zinc-blende GaSb in F-43m, (110) surface, 11.0 Å film
functional: DFT-PBE
surface energy σ: 0.46 J m⁻²

rhombohedral AlGa₂In₂As₅(112̄0) slab in R3m, #160, d_slab = 4.1 Å
functional: DFT-PBEsol
calculated E_gap: 1.57 eV

orthorhombic SnAg₃(100) slab in Pmmn, #59, d_slab = 4.8 Å
functional: DFT-PBEsol
surface energy σ: 0.79 J m⁻²

hexagonal TiWTe₄ in P6̄m2, #187, Bi dopant on a Te site (next to 3 Ti), 6.25% Bi doping
functional: rev-vdW-DF2
a-axis lattice constant: 3.575 Å
length of lattice vector c: 14.20 Å
doped-site bond distance d_avg, averaged over the 3 nearest neighbours: 3.027 Å
volume change per atom: 0.046 %

PbSi2Ge3 in Imm2, (010) surface, 18.3 Å film
functional: SevenNet-0 (machine-learned potential)
surface energy σ: 0.72 J m⁻²

cubic TiZrBa₂O₆ in Fm3̄m, #225
functional: DFT-PBEsol
calculated max. energy gap near EF: 2.186 eV
calculated E_gap (HOMO-LUMO): 2.186 eV
lab value: TiZrBa2O6 (alloy, Pm-3m): band gap 3.3 eV (diffuse reflectance)

monoclinic Cd₂AgCCl in Pm, #6
functional: DFT-r2SCAN
calculated max. energy gap near EF: 1.259 eV
calculated E_gap (HOMO-LUMO): 1.259 eV

rhombohedral FeBiLaScO₆ in R3, #146, neutral F interstitial, supercell of 30 atoms
functional: DFT-PBEsol
remark: not the ground state
total spin magnetic moment of the cell: 8 Bohr magnetons
largest local magnetic moment (spin contribution): 3.733 Bohr magnetons